First-principles data

monoclinic W2MoReTe8 (Pm), -0.8% uniaxial strain along [100] by PBE+D3(BJ) -> cell parameter a 6.245 Å, cell parameter along the b axis 3.454 Å, lattice parameter c 13.65 Å, ρ 9.455 g cm⁻³, mean nearest-neighbour distance 2.718 Å, shortest W–neighbor distance in the first coordination shell 2.711 Å
SnCrTe3, atomically thin sheet by PW91 -> conduction band minimum below the vacuum level 4.70 eV
trigonal Al3P2As (P3m1) by GGA-PBEsol (remark: without LO-TO splitting) -> ω_max(Γ) 434 1/cm
WMoTe4 (P-6m2) by GLLB-SC -> electron band mass 0.47 m0
rhombohedral ordered AlP0.6As0.4 (R3m) by GGA-PBE -> formation energy -0.57 eV/atom
rhombohedral AlFe3O6 (R3) by SevenNet-0 (machine-learned potential) -> mean atomic volume 10.1 Å³/atom
monoclinic CSiO4 (P2_1) by LDA (remark: doubtful: it includes the strain energy of another functional's geometry) -> formation energy -2.07 eV/atom
trigonal magnesium silicon nitride (P3m1) by GW (G0W0@PBE) -> calculated energy gap 3.01 eV [experiment: MgSiN2 (wurtzite-type superstructure, orthorhombic, Pna21): band gap = 5.6 eV (powder, X-ray absorption and emission spectroscopy)]
fcc gold, -1.6% uniaxial strain along [001] by GGA-PBE -> electronic density of states near the Fermi level (within about 0.2 eV) 0.292 states/eV per atom, mean carrier speed at the Fermi energy 13.29 10⁵ m/s, energy difference ΔE with respect to the unstrained lattice 0.576 meV atom⁻¹, uniaxial stress σ (positive in tension) -0.575 GPa
gallium(II) sulfide, atomically thin sheet, -1.6% uniaxial strain along a shortest lattice vector by GGA-PBEsol -> conduction band minimum below the vacuum level 3.64 eV
hexagonal MoFeSn (P6_3/mmc), -2% biaxial strain in the (0001) plane by SCAN -> magnetization M 0.00 μB per atom
monoclinic TiTaSi2 (Pm), at 2.5 GPa by r²SCAN -> electronic density of states near the Fermi level (within about 0.4 eV) 0.482 states/eV per atom